Ca1 Cu2 S2 (P-3m1, #164) was studied in HSEsol, where its calculated bandgap equals 2.43 eV.
Fe1 O8 Sb2 V1 (Imm2, #44) was studied in r²SCAN+U, where its average volume per atom equals 11.1 Å³/atom.
Li1 Mn1 O2 Rb1 (I-4m2, #119) was studied in r²SCAN, where its magnetic moment equals 0.00 μB/atom.
Within r²SCAN, Co1 K2 O2 (Pnma, #62) is found to have a crystallographic density D<sub>x</sub> of 3.09 g cm⁻³ and an energy of cohesion of 3.76 eV/atom.
Co2 O6 Te1 (P4<sub>2</sub>/mnm, #136) was studied in a test of r²SCAN+U+rVV10's magnetic order (no splitting calculated), where its HSE06 mean altermagnetic band splitting equals 0.000 eV.
The (0001) facet of Re3 Tc1 (P6<sub>3</sub>/mmc, #194) was studied in r²SCAN, where its work function φ equals 4.88 eV.
Ra2NdFeO5 (P21/c) was studied in r²SCAN+U (remark: 4f levels left out), where its calculated bandgap equals 3.16 eV.
The (001) surface of Pb2HgO2Cl2 (C2/m) was studied in r²SCAN+rVV10, where its ionization potential equals 6.19 eV.
Within r²SCAN, B1 Cd1 Ni3 (Pm-3m, #221) is found to have an average volume per atom of 11.6 Å³/atom.
Dy1 K1 O8 S2 (P-3m1, #164) was studied in HSE06 (remark: 4f levels left out), where its calculated minimum direct band gap equals 7.25 eV.
As measured, Ge1 Na2 O5 Ti1 (P4/nmm) has a density of 3.56 g/cm³ (single crystal, X-ray density, X-ray diffraction). Ge1 Na2 O5 Ti1 (P4/nmm, #129) was studied in PBE, where its crystallographic density D<sub>x</sub> equals 3.46 g cm⁻³, its E<sub>compound</sub> − E<sub>competing</sub> phases equals -19 meV per atom and its energy of cohesion equals 5.20 eV/atom.
Within r²SCAN+rVV10, CrAsTe3 (P3m1) is found to have a crystallographic density D<sub>x</sub> of 6.27 g cm⁻³, an E<sub>compound</sub> − E<sub>competing</sub> phases of 23 meV per atom and an energy of cohesion of 3.07 eV/atom.
Co5 Cu2 Li2 O10 (P-3m1, #164) was studied in r²SCAN (remark: the magnetic order is undecided), where its magnetic moment equals 0.00 μB/atom.
Rh5 Sr1 (P6/mmm, #191) (spin-unpolarized) was studied in r²SCAN, where its formation energy equals -0.04 eV/atom.
Cd3 In2 S6 (P3m1, #156) was studied in r²SCAN+rVV10, where its average volume per atom equals 24.2 Å³/atom.
Cs2 Mg1 Pb1 (Cmcm, #63) was studied in r²SCAN, where its magnetic moment equals 0.00 μB/atom.
Experiment gives Ca1 O4 S1 (Cmcm) a volume of 12.73 Å³/atom (diffraction). Within r²SCAN, Ca1 O4 S1 (Cmcm, #63) is found to have an average volume per atom of 13.8 Å³/atom.
Within r²SCAN, La1 O6 Os1 Ra2 (P6<sub>3</sub>mc, #186) is found to have an average volume per atom of 17.8 Å³/atom.
Nb4 O15 Rb5 V1 (Pma2, #28) was studied in r²SCAN+rVV10, where its crystallographic density D<sub>x</sub> equals 4.91 g cm⁻³, its E<sub>compound</sub> − E<sub>competing</sub> phases equals 20 meV per atom and its energy of cohesion equals 5.86 eV/atom.
Within HSEsol, Ag1 Te3 (Im-3m, #229) is found to have a magnetic moment of 0.00 μB/atom.
Be1 Cu3 Lu1 S4 (Pc, #7) was studied in r²SCAN, where its crystallographic density D<sub>x</sub> equals 5.49 g cm⁻³ and its energy of cohesion equals 4.47 eV/atom.
NaBa4CuO4(CO3)2 (I-42m) was studied in r²SCAN, where its calculated bandgap equals 1.53 eV.
F7 Fe2 Mg1 (P1, #1) was studied in r²SCAN+U (remark: the magnetic order is undecided), where its magnetic moment equals 0.00 μB/atom.
K4V2O7 (C2/m) was studied in r²SCAN+U, where its formation energy equals -2.30 eV/atom.